When AlNbO4 (aluminum niobate) (space group Pbcn, #60) is calculated with r²SCAN+rVV10, the formation energy is -3.13 eV per atom.

When GeS2 (space group Ibam) is calculated with DFT (LDA) (remark: doubtful: it includes the strain energy of another functional's geometry), the formation energy is -0.35 eV per atom. Measurements on GeS2 (P21/c) find a formation enthalpy of -125 kJ/mol (at 298 K, by fluorine bomb calorimetry).

We ran DFT-PBE on h-tungsten trioxide (space group P6/mmm, #191) (remark: doubtful: it includes the strain energy of another functional's geometry) and found that its formation energy is -2.19 eV per atom. In experiments on WO3 (P21/c), the formation enthalpy is -842.9 kJ/mol.

We ran SevenNet-0 (machine-learned potential) on CdHgZn3S5 (space group R3m, #160) and found that its formation energy is -0.61 eV per atom.

When CoNi2Si6 (space group Immm, #71) is calculated with PET-OMat-S (machine-learned potential), the formation energy is -0.41 eV per atom.

When rocksalt tantalum carbide is calculated with DFT-PBE, the formation energy is -0.65 eV per atom. Measurements on it find a formation enthalpy of -144.1 kJ/mol (298 K).

We ran DFT (r2SCAN) on InGa5P6 (space group P3m1, #156) (remark: doubtful: it includes the strain energy of another functional's geometry) and found that its formation energy is -0.46 eV per atom.

When ordered Sn0.125Si0.875 (space group Cmm2, #35) is calculated with PET-MAD-S 1.6 (machine-learned potential), the formation energy is 0.18 eV per atom.

When a 2D sheet of PtS2 (platinum disulfide) (space group P-3m1, #164) (1 layer) is calculated with SevenNet-0+D3(BJ) (machine-learned potential), the formation energy is -0.30 eV per atom.

When a sheet of Ga3Te2Se is calculated with PET-OMat-S (machine-learned potential), the formation energy is -0.43 eV per atom.

When YSc3In3N7 (space group R3m, #160) is calculated with DFT-PBE (remark: doubtful: it includes the strain energy of another functional's geometry), the formation energy is -0.94 eV per atom.

We ran DFT (r2SCAN) on TiSi (space group Cmmm) and found that its formation energy is -0.53 eV per atom. Experimentally, TiSi (Pnma) has a formation enthalpy of -143 kJ/mol (mass spectrometry).

We ran PBE+D3 on a 2D sheet of Al2PbGeI2 (space group P3m1, #156) (1 layer) and found that its formation energy is -0.20 eV per atom.

We ran optB86b-vdW on a 2D sheet of ordered Sn0.5Ge0.5Se2 (space group C2/m, #12) (1 layer) (remark: doubtful: it includes the strain energy of another functional's geometry) and found that its formation energy is -0.15 eV per atom.

When a 2D sheet of GeAs (germanium arsenide) is calculated with DFT-PBEsol (remark: doubtful: it includes the strain energy of another functional's geometry), the formation energy is 0.02 eV per atom.

When a 2D sheet of SnSO4 (stannous sulfate) (space group Pnma, #62) (1 layer) is calculated with DFT (LDA) (remark: doubtful: it includes the strain energy of another functional's geometry), the formation energy is -1.56 eV per atom.

We ran DFT-PBE on LiCuIn2F8 (space group C2/m) (remark: doubtful: it includes the strain energy of another functional's geometry) and found that its formation energy is -2.25 eV per atom.

When cubic silver oxide is calculated with DFT (LDA), the formation energy is -0.13 eV per atom. In the lab, it shows a formation enthalpy of -31.05 kJ/mol (298.15 K).

When wolframite-type scandium tantalate (space group P2/c, #13) is calculated with RPBE (remark: doubtful: it includes the strain energy of another functional's geometry), the formation energy is -3.10 eV per atom.

When In7Mo (space group Im-3m, #229) is calculated with DFT-PBE (remark: not the ground state), the formation energy is 0.33 eV per atom.

When MnPSe3 (manganese phosphorus triselenide) (space group C2/m, #12) is calculated with MACE-MPA-0 (machine-learned potential) (remark: doubtful: it includes the strain energy of another functional's geometry), the formation energy is -0.27 eV per atom.

We ran PET-OMAD-S+D3(BJ) (machine-learned potential) on GaAlSb2 (space group R3m) and found that its formation energy is -0.05 eV per atom.

When HfTiV2O8 (space group Pm) is calculated with revTPSS (remark: doubtful: it includes the strain energy of another functional's geometry), the formation energy is -2.66 eV per atom.

We ran MACE-MPA-0 (machine-learned potential) on GeSn2N4 (space group P21/m) and found that its formation energy is 0.14 eV per atom.